Calculated properties

SmCoGe (space group No. 129) by PET-OMat-S (machine-learned potential) -> lowest optical phonon frequency at Γ (imaginary shown as negative) 93.29 1/cm
La₅Y₃Sb₈ (space group No. 166), (0001) in-plane biaxial strain of +0.75% by HSE06 -> mean atomic volume 33.1 Å^3/atom
Pt₃In (space group No. 139) by HSE12s -> second-order elastic constant C13 204.9 GPa, second-order elastic constant C33 248.7 GPa, second-order elastic constant C44 75.22 GPa, Poisson's ratio from the Hill-averaged bulk and shear moduli 0.394, speed of sound (longitudinal, polycrystalline) 3.926 km/s, transverse sound velocity vt of the polycrystalline aggregate 1.643 km/s
CdCr₂VO₆ (space group No. 146), R3 configuration, 12% heteroatomic pairs by SOGGA11 (remark: doubtful: it includes the strain energy of another functional's geometry) -> formation energy from the elements -1.46 eV atom⁻¹
TaCo₅Zn₄ (space group No. 123), at the lattice parameters of TaPd₅Zn₄ by r²SCAN -> net magnetic moment μ 0.69 μB per atom
Sn₂ZrS₄Te₂ (space group No. 164), under 8 GPa by LDA -> N(E) within ~0.2 eV of EF 0.396 states/eV per atom
NaLi₃Au₄Br₈ (space group No. 166), (0001) in-plane biaxial strain of +2.4% by PET-MAD-S 1.6 (machine-learned potential) -> mean atomic volume 29.0 Å^3/atom
W₂Co₈NiGa (space group No. 156) by TM -> net magnetic moment μ 0.79 μB per atom
CsTlRuBr₆ (space group No. 129) by PBEsol -> formation energy from the elements -0.91 eV atom⁻¹
Cr₅B₃ (space group No. 140), [001]–[100] shear strain: +3.38% by HSE06 -> N(E) within ~0.4 eV of EF 0.518 states/eV per atom, strain energy 7.498 meV atom⁻¹, shearing stress (τ) 8.009 GPa
Sc₆Te₂S (space group No. 12) by PET-OMat-S (machine-learned potential) (remark: without LO-TO splitting) -> highest optical phonon frequency at Γ 366 1/cm
Bi (space group No. 139) by PET-MAD-S 1.6 (machine-learned potential) -> mean atomic volume 31.0 Å^3/atom [experiment: Bi (R-3m): volume 35.39 Å³/atom (diffraction)]
CrNiSi (space group No. 62), parallel magnetic moments by HSE06 -> net magnetic moment μ 1.21 μB per atom
In3Al2Sb4As (space group Imm2) by r²SCAN -> formation energy from the elements -0.27 eV atom⁻¹
CaZrN₂ (space group No. 129) by PBEsol -> G_VRH 24.12 GPa, Hill Young's modulus EH 67.84 GPa, Poisson's ratio from the Hill-averaged bulk and shear moduli 0.406
α-CF₄ (space group No. 15), under 4 GPa by rVV10 -> mean atomic volume 10.3 Å^3/atom [experiment: CF4 (C2/c) at ambient pressure: volume 13.28 Å³/atom (diffraction)]